compound & space group & functional & remark & result & measured \\
\hline
BrNaO2 & C2/c & r²SCAN & - & density 3.61 g/cm³; energy above competing phases 276 meV/atom; cohesive energy 2.66 eV/atom & - \\
potassium strontium niobium oxide KSrNbO4 & P4/nmm & r²SCAN & - & electronic permittivity 4.01; lowest optical vibration at Γ 44 cm⁻¹; highest vibration at Γ, with the longitudinal shift 815 cm⁻¹; lowest polar vibration 64 cm⁻¹ & - \\
Tl4CdI6 & P4/mnc & r2SCAN+rVV10 & - & net moment 0.0 μB/atom & - \\
Cl4ORbTa & P4 & PBEsol, for one domain at 0 K & - & size of the longitudinal piezoelectric coefficient d along c 33.4 pC/N & - \\
silver oxide Ag3O & P-31m & isotropic Eliashberg theory in r2SCAN & - & superconducting temperature by isotropic Eliashberg theory 0.0 K & - \\
HgGaF4 & P2/m & r2SCAN, of the electrons alone, at long wavelengths & - & refractive index 1.633; birefringence 0.258 & - \\
CaCuNiO6Sm & R3 & r²SCAN & - & volume 11 Å³/atom & - \\
BiCZr2 & P6_3/mmc & r²SCAN & - & density 8.90 g/cm³; cohesive energy 6.08 eV/atom; states at Fermi level 0.454 per eV per atom & - \\
protactinium copper silicide Pa2CuSi3 & P-6m2 & PBEsol, quasi-harmonic to first order & - & mean linear thermal expansion from 300 to 1000 K by PBEsol 8.9 10⁻⁶/K; mean linear thermal expansion at 300 K by PBEsol 8.0 10⁻⁶/K; mean Grüneisen parameter at 300 K by PBEsol 1.58 & - \\
elpasolite BiCl6Cs2Na & - & r²SCAN & without LO-TO splitting & top optical phonon 278 cm-1 & BiCl6Cs2Na (Fm-3m): highest zone-centre phonon = 286 cm⁻¹ (film, Raman) \\
As2GeK2O6 & R-3m & HSE06 & - & net moment 0.0 μB/atom & - \\
lithium calcium chloride LiCaCl3 & R3c & r2SCAN+rVV10 & - & lowest optical vibration 83 cm⁻¹; width of negative permittivity between 30 and 330 cm⁻¹ 84 cm⁻¹ & - \\